Rb2LiPF6 [Fm-3m, No. 225] / DFT-r2SCAN / volume 14.1 Å³/atom
AuCuBi2O2S2 [P-4m2, No. 115] / r2SCAN+D3(BJ) / volume 16.7 Å³/atom
C4H12Al2B12Cl12 [P2_1/c, No. 14] / r2SCAN+D4 / volume 15.4 Å³/atom; vs experiment: volume = 15.47 Å³/atom (100 K, diffraction)
Cd2Zn3S2Te3 [R3m, No. 160], -2% biaxial strain in the (0001) plane / DFT-PBEsol / volume 26.0 Å³/atom